DFT results

MgMn3Ge2O8 (C2/m) by r²SCAN -> largest spin moment on one atom 4.530 μB
Li3Mn2GaO6 (lithium manganese gallium oxide) (C2/m) by PBE+U -> largest spin moment on one atom 3.820 μB
SrCaNi4O8 (Pmmn) by r²SCAN -> largest spin moment on one atom 1.120 μB
intermetallic Fe3Co2Ni (P4/mmm) by PBE -> largest spin moment on one atom 2.711 μB
SrTi2ZrO6 (strontium titanium zirconium oxide) (P4/mmm), P = 12 GPa by r²SCAN (remark: doubtful) -> largest spin moment on one atom 0.001 μB
K3CrO3 (potassium chromium oxide) (I-43m) by r²SCAN -> largest spin moment on one atom 2.710 μB
layered Li2MnO3 (C2/m) by PBEsol -> largest spin moment on one atom 2.568 μB [experiment: ordered moment 2.29 μB (for Mn, roughly, at 10 K, by neutron diffraction, on a single crystal)]
CdCrGeO5 (C2/c) by r²SCAN -> largest spin moment on one atom 2.190 μB
intermetallic Eu2Ni7In16 (Cmmm) by PBE+U -> largest spin moment on one atom 6.730 μB
YNi4Zn4Al4 (I4/mmm) by PBE -> largest spin moment on one atom 0.000 μB
LiMgVO4 (lithium magnesium vanadium oxide) (Cmcm) by r²SCAN -> largest spin moment on one atom 0.000 μB
CdMnCl4 (cadmium manganese chloride), sheet, +1% in-plane uniaxial strain perpendicular to the shortest lattice vector by PBE+U -> largest spin moment on one atom 4.643 μB
Na6Ni2O5 (sodium nickel oxide) (P4_2/mnm) by r²SCAN -> largest spin moment on one atom 1.360 μB
rhombohedral bismuth ferrite (R3c) by LDA+U -> largest spin moment on one atom 4.219 μB [experiment: ordered moment 3.9 μB (for Fe, give or take 0.2, including the spin that spreads onto neighbouring oxygen, at 5 K, by inelastic neutron scattering, on a single crystal)]
NiPS3 (nickel phosphorus trisulfide) (C2/m), +2% biaxial strain parallel to (001) by PBE+D3(BJ) -> largest spin moment on one atom 1.102 μB, energy relative to the unstrained cell 7.425 meV/atom, mean in-plane stress, positive in tension 3.435 GPa [experiment: unstrained NiPS3 (monoclinic layered honeycomb, C2/m): ordered moment 1.05 μB (for Ni, quoted from earlier experiment)]
NaGdVO4 (sodium gadolinium vanadium oxide) (Pbcm) by PBE+U -> largest spin moment on one atom 6.840 μB
LiMn8O16 (P1) by r²SCAN -> largest spin moment on one atom 3.760 μB
intermetallic NbWCo4 (F-43m) by PBEsol (remark: doubtful) -> largest spin moment on one atom 0.000 μB, spin polarisation near the Fermi level -10.58 %
VZrN2Cl (F222) by PBEsol -> largest spin moment on one atom 1.212 μB
CdI2-type cobalt(II) bromide, ferromagnetic (10-11) planes stacked antiferromagnetically by rev-vdW-DF2 -> largest spin moment on one atom 2.231 μB, energy relative to the ferromagnetic start -4.22 meV per Co atom [experiment: CoBr2 (hexagonal, P-3m1): ordered moment 2.8 μB (for Co, neutron diffraction)]
LuTiFe11C (Imm2) by PBE -> largest spin moment on one atom 2.540 μB
intermetallic Gd3Ir7Au2 (R-3m) by PBE+U -> largest spin moment on one atom 6.900 μB
Sr2MnSnO6 (strontium manganese tin oxide) (I4/m) by PBE -> largest spin moment on one atom 2.772 μB
RbK2Ni2O4 (rubidium potassium nickel oxide) (Cmcm) by r²SCAN -> largest spin moment on one atom 0.420 μB